Simulation summary

MnPdPtO6 in P-31c, spin-paired calculation by rev-vdW-DF2 => total energy relative to the ferromagnetically initialized calculation 1368 meV per Mn atom
Mo2Ga2C in P63/mmc by PBEsol+DMFT => calculated band gap 0.00 eV [lab value: band gap 0 eV (metallic, no gap)]
Cu6Ga in R-3m by r²SCAN => E_form -0.03 eV per atom
Ba2BiTaO6 in R-3, at 6 GPa by PBEsol => atomic volume 15.0 Å³/atom
UN2O4Br4 in P-1 by TM => calculated band gap 1.52 eV
RuAuCd2In2 in P4/mmm by MACE-MPA-0 (machine-learned potential) => atomic volume 23.1 Å³/atom
MgSn2PbTe4 in P2/m by LDA => calculated band gap 0.00 eV
Pb3Cu2O5 in Immm by TM (remark: doubtful: it includes the strain energy of another functional's geometry) => E_form -0.87 eV per atom
Fe5Co2Ni in Cmm2, -1% uniaxial strain along [100] by PET-OMat-S (machine-learned potential) => atomic volume 11.4 Å³/atom
Ta5W3 in R32, -1% uniaxial strain along [0001] by CHGNet 0.3.0 (machine-learned potential) => atomic volume 17.7 Å³/atom
GaNbF8 in Cmmm by r²SCAN+D3(BJ) => median of the optical transition energies 10.75 eV
Mn3Co4Al in Cmmm, +1.5% biaxial strain in the (001) plane by PBEsol => unit-cell parameter a 5.688 angstrom, b lattice parameter 11.37 angstrom, c lattice constant 2.787 angstrom, crystal density 7.873 g/cm3, mean NN distance 2.437 angstrom, minimum first-shell distance around Mn 2.428 angstrom
CrGaF6 in P3 by vdW-DF2 => largest atomic spin magnetic moment 2.768 Bohr magnetons
RhCo3P in Pm-3m by PBEsol+DMFT => max. long-lived d moment (PM state) 0.732 Bohr magnetons, instantaneous d-shell moment (maximum over sites) 1.513 Bohr magnetons, effective mass enhancement 2.507
Ba4SnCl10 in I4/m by BLYP => calculated E_g^dir 4.204 eV
Fe3CoSi4 in R3 by PET-OMat-S (machine-learned potential) => isotropic shear modulus μ (Hill approximation) 127.2 GPa, Young's modulus E in the Hill approximation 318.1 GPa, elastic stiffness coefficient c11 385.7 GPa, elastic stiffness coefficient c12 131.1 GPa, elastic stiffness coefficient c13 117.1 GPa, elastic stiffness coefficient c33 406.4 GPa